crystal; space group; system; functional; remark; ionization potential [eV]; experiment
RbCaCl3(1 0 0) surface; P4/mbm, tetragonal; 11.0 Å thick; HSE06; -; 8.0; -
WMoS3Se; P2/m, monoclinic; freestanding sheet, layer count 1; rVV10; doubtful; 5.6; -
ZrS2; R-3m; sheet, 1 layer; MS2; -; 6.7; ZrS2 (P-3m1): ionisation energy = 6.9 eV (single crystal, (001) face, photoemission threshold)
Sr2PtH6(1 1 0) surface; Cmce, orthorhombic; 7.7 Å thick; HSE06; -; 4.5; -
BSe; Fmm2, orthorhombic; freestanding sheet, 4L; HISS; -; 6.2; -
MgHg2Zn2Se5(1 0 0) surface; I-4m2, tetragonal; 6.2 Å thick; HSE06; -; 5.9; -
Cd2ZnSeTe2(1 0 0) surface; I-4m2, tetragonal; 4.4 Å thick; rVV10; -; 5.4; -
monoclinic Y2O3(0 0 1) surface; -; 22.5 Å thick; r2SCAN+rVV10; -; 2.6; -
In3GaPAs3(11-20) surface; P3m1, trigonal; 6.3 Å thick; PBEsol; -; 5.3; -
wurtzite-derived CdGeN2(0 1 0) surface; -; 6.9 Å thick; HSE06; -; 6.3; -
Cd4S3Se(0 1 0) surface; C2/m, monoclinic; 7.7 Å thick; LDA; -; 5.3; -
BaAgSF(1 0 0) surface; P4/nmm, tetragonal; 12.6 Å thick; r2SCAN; -; 4.0; -